beta-Si3N4 (P63/m, No. 176), neutral silicon vacancy, simulation box of 28 atoms by revPBE => total spin magnetic moment of the cell 3.997 μB, largest on-site spin moment 0.629 μB
BiSbSeTe2 (P1), neutral Sb-on-Bi antisite (next to 4 Se and 2 Te), 30-atom cell, from the pure elements by DFT (PBEsol) => ΔEf 0.3 eV
akimotoite (MgSiO3) (R-3, No. 148), (0001) slab, thickness t = 9.2 Å by rigid-ion Morse (force field) => surface energy σ 1.5 J m-2
MoSTe, bismuth replacing tellurium in a sheet, sublattice concentration 1/12 by DFT (PBEsol) (remark: doubtful) => total spin magnetic moment of the cell 0.493 μB, largest on-site spin moment 0.066 μB
Ca4TeSe3 (Pm-3m) by PET-MAD-S 1.6 (machine-learned potential) => compression modulus 48 GPa
Ge2SiC (11-20) surface (R3m, No. 160), thickness t = 8.8 Å by r2SCAN meta-GGA => average DOS within approximately ±0.2 eV of the Fermi level 0.263 states/eV per atom
ordered CaSn0.5Ge0.5, (010) surface slab, approximately 9 Å thick, indexed in the ordered unit cell, with Sr on the outermost Ca sites by DFT (PBEsol) => calculated bandgap 0.0 eV
AgAlCl4 (C2/m, No. 12), nanosheet, 1L by PBE+D3(BJ) => E_vac − E_VBM 6.4 eV
Zr2AlC MAX phase, neutral native aluminum interstitial, simulation box of 32 atoms by DFT-LDA => maximum atomic displacement in the host lattice 0.910 Å
RbAgB2F8 (Amm2, No. 38) by DFT (PBEsol) => cell volume per atom 16 Å³/atom
WMoSeTe3 (P-3m1), S substituting for Te (site 2 of 3), 1 in 18 by rev-vdW-DF2 => calculated widest band gap in the vicinity of the Fermi level 0.300 eV, calculated HOMO-LUMO energy gap ΔEHL 0.300 eV
YTiGe (100) surface (P4/nmm, No. 129), thickness t = 4.0 Å by DFT-LDA => average DOS within approximately ±0.2 eV of the Fermi level 1.786 states/eV per atom
Sb2Se3 (Pnma), sheet, 1 layer by PBE+D3 => E_vac − E_VBM 5.2 eV; vs expt.: Sb2Se3 (orthorhombic, Pbnm setting, Pnma): ionisation energy = 5.13 eV ((100) face, XPS valence band edge and secondary electron cut-off)
BiSb3SeTe5 (Cm), (010) surface, 4.3 Å film by r²SCAN+D3(BJ) => calculated Eg^dir 1.770 eV
Si4GeSn3 (R3m), neutral Sn-on-Si antisite (next to 4 Si), 32-atom cell by DFT (PBEsol) => average displacement of first-nearest-neighbor atoms away from the defect site 0.159 Å, maximum atomic displacement in the host lattice 0.167 Å
Be3Mn (Pm-3m), (111) surface, 11.2 Å film by DFT (PBEsol) => average DOS within approximately ±0.2 eV of the Fermi level 0.518 states/eV per atom, degree of spin polarisation around EF 20.78 %, largest on-site spin moment 0.489 μB
η2-AlCu (C2/m), (100) surface, 15.7 Å film by DFT (PBE) => work function 3.9 eV
ordered AlP0.6Sb0.4 (11-20) surface (R3m, No. 160), thickness t = 8.2 Å by DFT (PBE) => electron affinity 4.2 eV
Zr3SiO8 (P-43m, No. 215), neutral oxygen vacancy (4-fold site), 48-atom supercell, elemental reference states by r2SCAN meta-GGA => ΔEf 6.5 eV
Mg2SnO4 (Pbam), (100) surface, 5.2 Å film by r2SCAN meta-GGA => surface energy σ 1.7 J m-2
Ge2SSe (P21/m), sheet, 4 layers by rVV10 => energy of cleavage 0.5 J m-2
Li2PNO2 (Cmc21, No. 36), carbon replacing nitrogen, 12.5% C-doped by DFT (PBEsol) => total spin magnetic moment of the cell 1 μB, largest on-site spin moment 0.342 μB
TiSi (100) surface (Cmmm, No. 65), thickness t = 5.4 Å by r2SCAN meta-GGA (remark: doubtful: it includes the strain energy of another functional's geometry) => surface energy σ 1.6 J m-2
VTaSe4 (Cmmm), (100) surface, 8.7 Å film by DFT (PBE) => mean nearest-neighbour (NN) spacing 2.453 Å, geometric slab thickness excluding atomic radii 8.176 Å, min. internuclear distance 2.385 Å
PbGeCl4 (C2/m, No. 12) by DFT (PBE) => mass per unit volume 4.367 g/cm3, mean nearest-neighbour (NN) spacing 2.885 Å, mean nearest-neighbour (NN) distance of germanium for a coordination number of 8 2.905 Å
D023 ZrAl3 (I4/mmm, No. 139), hafnium replacing zirconium, 25% Hf-doped by LAK => average DOS within approximately ±0.4 eV of the Fermi level 0.261 states/eV per atom
hexagonal perovskite RbNiCl3 by HSE06 hybrid DFT (remark: not the ground state) => largest on-site spin moment 1.589 μB; vs expt.: ordered moment = 1.5 μB (hexagonal, for Ni, 4.2 K)
GeSi3C3Sn (P3m1, No. 156) by PET-OMat-S (machine-learned potential) => compression modulus 130 GPa
ordered AlP0.5As0.5 (R3m, No. 160), selenium replacing phosphorus, sublattice concentration 1/7 by DFT (PBEsol) => a-axis lattice constant 3.947 Å, unit-cell parameter c 19.35 Å, average distance from the dopant site to its 4 nearest neighbors 2.547 Å, per-atom volume change ΔV/V0 0.461 %
FeCo2Si6 (P-3m1, No. 164) by PET-OMat-S (machine-learned potential) => cell volume per atom 13 Å³/atom
NiAs-type CrTe (10-10) surface, thickness t = 14.0 Å by DFT (PBEsol) => net spin moment 1.8 Bohr magnetons per atom
SnGeSeTe (R3m, No. 160), neutral tellurium vacancy, simulation box of 28 atoms by DFT (PBEsol) => average displacement of first-nearest-neighbor atoms away from the defect site 0.057 Å, maximum atomic displacement in the host lattice 0.362 Å